DFT results

Q: What does OFR2 give for Bi₂Ge₂S₂Te₃ (#160)?
A: The theoretical minimum vertical band gap is 0.769 eV.

Q: What does r²SCAN give for NTi ((111) plane strained biaxially by +2%, remaining dimensions unchanged)?
A: The density of states N(E) averaged over approximately E_F ± 0.2 eV is 0.433 states/eV per atom, the average band velocity magnitude at E_F is 6.892 10⁵ m/s, the E_strain is 16.10 meV/atom and the average in-plane normal stress (+ tensile, − compressive) is 13.05 GPa.

Task: estimate the LDA result for NiPt₇ (#225).
Answer: density of states N(E) averaged over approximately E_F ± 0.2 eV 1.763 states/eV per atom, spin polarization ratio near the Fermi energy -24.91 % and largest atomic spin magnetic moment 0.863 μB

Task: estimate the r2SCAN+SOC result for GeSi₇Ti₄ (#99).
Answer: density of states N(E) averaged over approximately E_F ± 0.4 eV 0.707 states/eV per atom

Q: What does GGA-PBEsol give for TaB4 (P63/mmc)?
A: The incompressibility is 270 GPa.

In the lab, Ti2Cd (I4/mmm) shows a volume of 18.36 Å³/atom (diffraction).
Q: What does r²SCAN give for Ti2Cd (Fmmm)?
A: The average volume per atom is 18 Å^3/atom.

Q: What does r²SCAN give for AlIn₃Ta₆Zn₂ (#107)?
A: The average volume per atom is 18 Å^3/atom.

Task: estimate the GGA-PBEsol result for Ti4GaC2S (P-6m2).
Answer: theoretical bandgap 0.0 eV